According to PBE, Mn$_{2}$Fe$_{2}$PdNi$_{3}$ (space group Pmmm, #47) has a formation energy of 0.00 eV/atom.

According to LDA, Ge$_{2}$ScGaTe$_{5}$ (space group P3m1, #156) has a volume of 26.1 Å³/atom.

At the PBEsol level, stannite Cu$_{2}$HgGeS$_{4}$ ((001)-plane biaxial strain: +1.5%) shows a volume of 19.6 Å³/atom. Experimentally, unstrained Cu2HgGeS4 (I-42m) has a volume of 19.84 Å³/atom (diffraction).

According to PBEsol, a sheet of Pb2Sn2I7Br (+1% biaxial strain in its plane) has a calculated band gap of 2.05 eV.

At the PBE+D3(BJ) level, Nb$_{2}$WMoS$_{8}$ (space group Cm, #8) (-1.5% strain applied along the [001] axis) shows a volume of 17.8 Å³/atom.

At the PBE level, ordered W$_{0.75}$Mo$_{0.25}$O$_{3}$ (space group P4, #75) shows a lattice constant a of 5.309 Å, a lattice constant c of 8.050 Å, a density of 6.145 g/cm³, a mean distance to the nearest neighbour of 1.831 Å, a shortest distance from Mo to its first shell of neighbours of 1.730 Å and a longest distance from Mo to its first shell of neighbours of 1.907 Å.

According to r²SCAN, Al$_{3}$P$_{2}$As (space group P3m1, #156) has a transverse speed of sound in a polycrystal of 4.176 km/s and an elastic Debye temperature of 498.4 K.

At the PBEsol level, TiV$_{2}$Si$_{6}$ (space group C222, #21) shows a density of 4.556 g/cm³, a mean distance to the nearest neighbour of 2.488 Å, a lattice constant a of 4.591 Å, a lattice constant b of 7.920 Å, a lattice constant c of 6.380 Å and a mean distance from the V site to its 10 nearest neighbours of 2.588 Å.

According to PBE, cubic SrTiO$_{3}$ (under 4 GPa) has a mean electronic relative permittivity of 6.198. In the lab, SrTiO3 (Pm-3m) at ambient pressure shows an electronic permittivity of 6.1 (refractive index squared).

According to GW (G0W0 from PBE), ilmenite-type ZnGeO$_{3}$ (space group R$\bar{3}$, #148) has a calculated smallest direct gap of 4.532 eV.

At the LDA level, AlB5N3P3 (space group Amm2) shows a hole mass (harmonic mean over directions) of 0.153 m_e.

According to PBEsol, TiO$_{2}$ (space group Pca2$_{1}$, #29) (under 6 GPa) has a calculated smallest direct gap of 2.731 eV. Experimentally, TiO2 (anatase, I41/amd) at ambient pressure has a smallest direct gap of 3.5 eV.

At the r²SCAN+D3(BJ)-ATM level, W3ReS8 (space group Pmm2) (+2.4% uniaxial strain along [001]) shows a density of states within about 0.4 eV of the Fermi level of 0.205 states/eV per atom, an energy relative to the unstrained cell of 6.117 meV/atom and a uniaxial stress, positive in tension of 4.437 GPa.

According to AM05, ordered InSb$_{0.75}$P$_{0.25}$ (space group P$\bar{4}$3m, #215) has a bulk modulus of 45 GPa.

At the PBE level, Nb$_{3}$Mn$_{8}$Al (space group P3m1, #156) (-3% (0001) biaxial strain, out-of-plane dimension fixed) shows a mean distance to the nearest neighbour of 2.417 Å, a shortest distance from Al to its first shell of neighbours of 2.711 Å and a longest distance from Al to its first shell of neighbours of 2.833 Å.

According to PBE, GaAlBN3 (space group P3m1) has a mean electron effective mass of 0.41 m_e.

At the PET-OMat-S (machine-learned potential) level, monoclinic IrPdNi₂Si₂Ge₂ (space group Pm, no. 6) shows a formation energy of -0.43 eV/atom.

According to PBE, TaMoN$_{2}$ (space group P3m1, #156) has a density of states within about 0.2 eV of the Fermi level of 0.329 states/eV per atom.

According to PET-OMat-S (machine-learned potential), CoFeTiO$_{5}$ (space group Cm, #8) has a volume of 11.1 Å³/atom.

According to PBEsol, cubic perovskite CsPbF$_{3}$ (+1.5% strain applied along the [001] axis) has a calculated band gap of 2.50 eV.

At the HSE06@PBE level, monoclinic ordered In₀.₁Ga₀.₁Al₀.₈P (space group Cm, no. 8) shows a calculated smallest direct gap of 2.247 eV.

At the LAK level, YNbO4 (space group Cmmm) (at 12 GPa) shows a mean electron effective mass of 0.87 m_e.

At the CHGNet 0.3.0+D3(BJ) (machine-learned potential) level, BiSbTe$_{3}$ (space group R3m, #160) (remark: without LO-TO splitting) shows a highest zone-center phonon frequency of 141 cm-1. When BiSbTe3 (alloy, R-3m) is measured, the highest zone-centre phonon is 155.5 cm⁻¹ (Raman).

According to PBE, MgZn$_{2}$S$_{2}$Se (space group P3m1, #156) (+3% (0001) biaxial strain, out-of-plane dimension fixed) has an energy relative to the unstrained cell of 16.23 meV/atom and a mean in-plane stress, positive in tension of 3.786 GPa.